Calculated properties

| Formula | observed | Method | Shear modulus of elasticity [GPa] | Elastic modulus [GPa] |
|---|---|---|---|---|
| α-Ge3N4 | Ge3N4 (Fd-3m): shear modulus = 188 GPa (laser ultrasonics) | r2SCAN+rVV10 | 98 | 251 |